rhombohedral Li7NbO6 (space group R3), +3% biaxial strain in the (10-10) plane
functional: PET-OMAD-S (machine-learned potential)
energy relative to the unstrained structure: 8.941 meV/atom
avg. in-plane stress (+ = tension): 5.022 GPa

cubic Cu2NiAl (space group F-43m)
functional: PET-OMat-S (machine-learned potential)
softest optical mode frequency at q = 0 (negative if unstable): 167.2 cm-1

orthorhombic V3CrO8 (space group Cmmm), +1% biaxial strain in the (001) plane
functional: DFT-HSE06
theoretical bandgap energy: 0.00 eV

hexagonal HfCrN2 (space group P-6m2)
functional: DFT-PBEsol
net magnetization: 0.42 μ_B/atom

tetragonal CdTiO2Te (space group P4/mmm)
functional: optB86b-vdW
theoretical bandgap energy: 0.00 eV

rhombohedral Zn6AlBi (space group R-3m)
functional: PET-MAD-S 1.6 (machine-learned potential)
elastic modulus C11: 96.74 GPa
elastic modulus C12: 73.32 GPa
elastic modulus C13: 41.06 GPa
elastic modulus C33: 105.8 GPa
elastic modulus C44: -4.90 GPa

Nb4C3Si MAX phase, -3% uniaxial strain along [0001]
functional: DFT-PBEsol
uniaxial stress σ (positive in tension): -7.576 GPa

Ba2SrZr3O9 (space group P-3m1)
functional: DFT-PBE
remark: doubtful
directional harmonic mean hole mass ⟨1/mh*⟩⁻¹: 1.242 m0

KLaFeTaO6 (space group P4mm)
functional: MACE-MPA-0 (machine-learned potential)
remark: not the ground state
elastic modulus C44: 14.42 GPa

matlockite-type BaFBr (space group P4/nmm)
functional: DFT-r2SCAN
CBM effective mass: 0.52 m0

La2RuCoO6 (space group Fm-3m)
functional: DFT-r2SCAN
density of states within about 0.2 eV of the Fermi energy: 0.421 states/eV per atom
spin polarization around the Fermi energy: -100 %
largest single-site spin moment (m_max): 2.536 μ_B

Sn2Re2S7Se (space group P3m1)
functional: PBE+rVV10L
remark: doubtful: it includes the strain energy of another functional's geometry
E_form: -0.18 eV per atom

CdHgTe2 (space group P3m1), +2% biaxial strain in the (0001) plane, other dimensions held
functional: Stillinger-Weber (force field)
remark: without LO-TO splitting
highest Γ-point phonon frequency: 191 cm-1

orthorhombic Y3ScIn2N6 (space group Pmmm), +3% biaxial strain in the (001) plane
functional: PET-OMAD-S (machine-learned potential)
cell volume per atom: 13.9 Å³/atom

NbVO5 (space group Cm), -3.6% biaxial strain in the (001) plane, other dimensions held
functional: DFT-PBE
remark: doubtful
directional harmonic mean hole mass ⟨1/mh*⟩⁻¹: 1.981 m0

trigonal CdPbSTe (space group P3m1)
functional: DFT-PBEsol
E_form: -0.31 eV per atom

trigonal MgCo6Si4Ge2 (space group P3m1), +1% biaxial strain in the (0001) plane
functional: DFT-r2SCAN
cell volume per atom: 12.2 Å³/atom

monoclinic Co2Ni2Pb3Sb9 (space group Cm)
functional: DFT-PBE
lattice parameter a: 12.83 angstrom
lattice parameter b: 9.471 angstrom
lattice constant c: 9.149 angstrom
lattice angle β of the conventional cell: 134.4 degrees

In2GaTe2Se (space group Immm), at 1 GPa
functional: DFT-r2SCAN
theoretical bandgap energy: 0.00 eV

tetragonal PbHfO2S (space group P4/mmm)
functional: DFT-PBE
CBM effective mass: 0.17 m0

tetragonal LaB2C2 (space group P4/mbm), +0.5% uniaxial strain along [110]
functional: DFT-PBEsol
lattice parameter a: 5.391 angstrom
lattice constant c: 3.909 angstrom
crystal density: 5.396 g cm⁻³
avg. NN distance rNN: 1.789 angstrom
minimum first-shell distance around La: 2.808 angstrom
longest center-to-vertex distance in the La coordination polyhedron: 2.866 angstrom
experiment: unstrained LaB2C2 (P4/mbm): a = 5.402, c = 3.959 Å (diffraction)

YGaN2 (space group P3m1)
functional: GW (G0W0@PBE)
theoretical bandgap energy: 1.76 eV

orthorhombic W3Al (space group Immm), +3.6% uniaxial strain along [001]
functional: DFT-PBEsol
density of states within about 0.2 eV of the Fermi energy: 0.681 states/eV per atom
avg. Fermi velocity vF: 3.892 10⁵ m/s

orthorhombic SbTaO4 (space group Cmmm)
functional: DFT-PBE
softest optical mode frequency at q = 0 (negative if unstable): -187.7 cm-1

B2 AlRu (space group Pm-3m)
functional: LDA+SOC
density of states within about 0.2 eV of the Fermi energy: 0.776 states/eV per atom
avg. Fermi velocity vF: 5.574 10⁵ m/s

rhombohedral LaFeO3 (space group R-3c), -3% biaxial strain in the (0001) plane
functional: DFT-PBE
εzz (z normal to the (0001) plane): 2.552 %

orthorhombic GaAl2Sb3 (space group Imm2)
functional: PET-OMat-S (machine-learned potential)
compression modulus: 48 GPa

BaCaZr2O6 (space group P4/mmm)
functional: rigid-ion Morse (force field)
elastic modulus C44: 65.71 GPa
Poisson's ratio (Voigt–Reuss–Hill average): 0.273
longitudinal sound velocity vl (polycrystalline): 7.708 km s⁻¹
polycrystalline shear wave velocity: 4.307 km s⁻¹
θD from the mean sound velocity: 586.8 K

W2Mo2STe7 (space group Pm)
functional: DFT-r2SCAN
CBM effective mass: 0.59 m0

Ge9Si (space group R3m), +2.25% shear strain between [1-100] and [0001]
functional: DFT (LDA)
avg. NN distance rNN: 2.417 angstrom
minimum first-shell distance around Ge: 2.386 angstrom
longest center-to-vertex distance in the Ge coordination polyhedron: 2.442 angstrom

orthorhombic Al3As2Sb (space group Imm2), +2% biaxial strain in the (001) plane
functional: DFT-PBEsol
lattice parameter a: 4.216 angstrom
lattice parameter b: 12.64 angstrom
lattice constant c: 5.713 angstrom
crystal density: 3.846 g cm⁻³
avg. NN distance rNN: 2.506 angstrom
minimum first-shell distance around As: 2.477 angstrom

tetragonal La2FeSiO6 (space group P4/mmm)
functional: SCAN
remark: doubtful: it includes the strain energy of another functional's geometry
E_form: -3.03 eV per atom